We ran HSEsol on the (100) surface of MnMgSi (P4/nmm) (5.7 Å thick film) (remark: doubtful: it includes the strain energy of another functional's geometry) and found that its surface energy is 1.33 J/m².

When the (100) surface of AuAg2In (I4/mmm) (8.2 Å film) is calculated with r²SCAN+SOC, the calculated band gap is 0.00 eV.

When the (101̄0) surface of Al₃AgTa₂ (P6₃/mmc) (9.0 Å thick film) is calculated with HSE, the calculated band gap is 0.00 eV.

When Sb substituting for Te (site 2 of 4) in HgZn5Te6 (R3) (1 in 12) is calculated with PBEsol+D3, the calculated gap between filled and empty levels is 0.000 eV.

We ran r²SCAN on Al6PAs2Sb3 (Cm) and found that its volume is 25.6 Å³ per atom.

We ran PBEsol+DMFT on a neutral Ag-on-Ru antisite (next to 2 Co, 4 Nb and 6 Ru) in Nb3Ru5Co2Ag2 (Pm) (24-atom cell) and found that its largest lasting moment of a d shell in the paramagnet is 0.413 μB and its largest instantaneous moment of a d shell is 1.738 μB.

When the (112̄0) surface of BiCuBa (P6̄m2) (9.3 Å thick film) is calculated with r²SCAN, the surface energy is 0.64 J/m².

When NiIrCu12 (P-1) is calculated with HSE, the volume is 12.0 Å³ per atom.

When Cs substituting for Ba in Ba3GeO5 (P-43m) (1 in 12) is calculated with r²SCAN, the substitution energy is 3.73 eV.

When Ag3AsO4 (P-43n) is measured, the formation enthalpy is -634 kJ/mol (at 298 K). We ran GGA-PBEsol on Ag₃AsO₄ (R3c) (remark: doubtful: two programs disagree under PBEsol) and found that its formation energy is -0.63 eV per atom.

We ran GGA-PBEsol on In₃MgCo (Pm3̄m) and found that its bulk modulus is 59 GPa.

We ran PBEsol+DMFT on Hf2Nb4CN5 (P3m1) and found that its largest lasting moment of a d shell in the paramagnet is 0.063 μB and its largest instantaneous moment of a d shell is 1.625 μB.

When NiRhMg₄ (P4/mmm) is calculated with TM (remark: doubtful: it includes the strain energy of another functional's geometry), the formation energy is -0.19 eV per atom.

When Co3Rh2PtNi2 (Cm) is calculated with r²SCAN, the density is 11.71 g/cm³, the mean distance to the nearest neighbour is 2.507 Å, the lattice constant a is 16.90 Å, the lattice constant b is 2.653 Å, the lattice constant c is 4.397 Å and the β of the conventional cell is 91.98 °.

We ran r²SCAN on the (100) surface of SnK₂Br₄ (C2/m) (12.4 Å thick film) and found that its ionization potential is 6.50 eV.

When a freestanding sheet of As₂OS₂ (P1) (number of layers: 2) is calculated with r²SCAN-L, the ionization potential is 5.66 eV.

We ran PET-MAD-S 1.6 (machine-learned potential) on HgCu₂SiSe₂Te₂ (Fmm2) and found that its volume is 25.3 Å³ per atom.

When P substituting for O (site 3 of 4) in CaZrTi2O7 (C2) (1 in 21) is calculated with HSE, the substitution energy is 6.15 eV.

In experiments on NaBH4 (Fm-3m), the formation enthalpy is -45.63 kcal/mol (298 K). When NaBH4 (P42/nmc) is calculated with BEEF-vdW, the formation energy is -0.32 eV per atom.

When a freestanding sheet of MoTaSe₃Te is calculated with r²SCAN+rVV10, the electron affinity is 5.13 eV.

We ran HISS on the (100) surface of NaAg2Cl3 (I4/mmm) (7.8 Å film) and found that its calculated smallest direct gap is 3.861 eV.

We ran r²SCAN on neutral V_{O} (next to 2 Sn) in Sn₂AlBa₃O₉ (P3̄m1) (cell size N_atoms = 30) and found that its mean outward shift of the defect site's first shell of neighbours is 0.234 Å and its largest shift of a host atom is 0.234 Å.

We ran GGA-PBEsol on W₄VTa (P4/mmm) and found that its elastic constant C33 is 475.0 GPa, its elastic constant C44 is 111.8 GPa, its Poisson's ratio (Hill average) is 0.305, its longitudinal speed of sound in a polycrystal is 5.108 km/s, its transverse speed of sound in a polycrystal is 2.706 km/s and its elastic Debye temperature is 361.4 K.

When Bi₅Se₈ (F4̄3m) is calculated with OFR2, the density of states within about 0.4 eV of the Fermi level is 0.397 states/eV per atom.